Simulation summary

LDA predicts that monoclinic HfMoO₈TiZr in No. 3 has a total magnetic moment per atom of 0.2 μB/atom. PBE gives tetragonal CeOPRu in No. 129 a total magnetic moment per atom of 0.3 μB/atom. Experimentally, CeOPRu (P4/nmm) has a saturation moment per atom of 0.1075 μB (tetragonal ZrCuSiAs type, single crystal, along c, 2 K, SQUID magnetization). PBE0@PBE gives Na4RuIrO6 in C2 (at 6 GPa) a total magnetic moment per atom of 0.2 μB/atom. PBE+U gives orthorhombic Ge₂LiMnO₆ in No. 21 a total magnetic moment per atom of 0.0 μB/atom. r2SCAN predicts that orthorhombic FeO₄TiTl in No. 62 has a total magnetic moment per atom of 0.0 μB/atom. PBE predicts that tetragonal FeNaNb₂O₆ in No. 123 (external pressure of 10 GPa) has a total magnetic moment per atom of 0.3 μB/atom. PBEsol gives tetragonal ordered Sr₀.₅Ca₀.₅RuO₃ in No. 121 a total magnetic moment per atom of 0.3 μB/atom. PBEsol+U gives cubic LaFeO3 in Pm-3m (at 7.5 GPa) (remark: doubtful) a total magnetic moment per atom of 1.0 μB/atom. Experimentally, LaFeO3 (orthorhombic perovskite, Pnma) at ambient pressure has a saturation moment per atom of 0.0088 μB (single crystal, in a saturating field, weak ferromagnetic moment of canted antiferromagnet). SCAN predicts that EuGeN2 in P3m1 (on the lattice of EuSiN2) has a total magnetic moment per atom of 1.7 μB/atom. PBE gives orthorhombic Co₂InNi in No. 65 (in the Co₂PdNi lattice) a total magnetic moment per atom of 0.7 μB/atom. PBE predicts that trigonal CoRh₇Ru₆ in No. 156 (biaxially strained by +2% in the (0001) plane, cell otherwise fixed) has a total magnetic moment per atom of 0.1 μB/atom. r²SCAN+rVV10 gives orthorhombic AlCoO₆Sb₂ in No. 25 a total magnetic moment per atom of 0.4 μB/atom. rVV10 gives cubic CoS₆Sr₂W in No. 225 (external pressure of 8 GPa) a total magnetic moment per atom of 0.1 μB/atom. PBE predicts that Ag2CoSn in Pm has a total magnetic moment per atom of 0.4 μB/atom. r2SCAN predicts that tetragonal MnNi₆Pt₅ in No. 123 ((001)-plane biaxial strain: +2%) has a total magnetic moment per atom of 0.9 μB/atom. rev-vdW-DF2 predicts that orthorhombic Bi₂FeO₆Ru in No. 25 ((100)-plane biaxial strain: +0.5%) (remark: doubtful) has a total magnetic moment per atom of 0.3 μB/atom. PBEsol gives trigonal CoOSZn in No. 156 ((0001)-plane biaxial strain: -2.4%) a total magnetic moment per atom of 0.7 μB/atom. WC predicts that Ba2LaIrO6 in Fm-3m has a total magnetic moment per atom of 0.2 μB/atom. revTPSS gives mcconnellite (CrCuO₂) (remark: not the ground state) a total magnetic moment per atom of 0.8 μB/atom. LDA (VWN) predicts that MnAuZn2 in P4/mmm has a total magnetic moment per atom of 0.6 μB/atom. HSE06 predicts that rhombohedral MnO₃Si in No. 148 has a total magnetic moment per atom of 0.0 μB/atom. WC predicts that tetragonal MnMoNi₂ in No. 123 (remark: not the ground state) has a total magnetic moment per atom of 1.0 μB/atom. PBE+U predicts that monoclinic CrGeO₅Sr in No. 15 has a total magnetic moment per atom of 0.2 μB/atom. PBEsol predicts that cubic LiO₄V₂ in No. 227 (uniaxial ε_[001] = -4.5%, ε⊥ = 0) has a total magnetic moment per atom of 0.3 μB/atom. LDA gives monoclinic FeKSe₂ in No. 15 ((001)-plane biaxial strain: -0.75%) a total magnetic moment per atom of 0.0 μB/atom. PBE gives RbLaRu2O6 in P4/mmm (on the lattice of KLaRu2O6) a total magnetic moment per atom of 0.1 μB/atom. r2SCAN gives monoclinic C₄Cr₄HfV in No. 12 a total magnetic moment per atom of 0.5 μB/atom. r2SCAN gives SrMn2As2 in P-3m1 (on the lattice of SrMn2P2) a total magnetic moment per atom of 1.1 μB/atom. r2SCAN predicts that tetragonal Co₇Fe in No. 123 (uniaxial [100] strain of -1.5%) has a total magnetic moment per atom of 1.9 μB/atom. PBEsol gives monoclinic Co₂FeNi in No. 10 (in the FeCo₂Pd lattice) a total magnetic moment per atom of 1.7 μB/atom. r2SCAN gives orthorhombic CoFePt₂ in No. 65 ([001]–[010] shear strain: +1.5%) a total magnetic moment per atom of 1.5 μB/atom. r2SCAN gives tetragonal BaFe₂O₆Zr in No. 123 a total magnetic moment per atom of 0.8 μB/atom.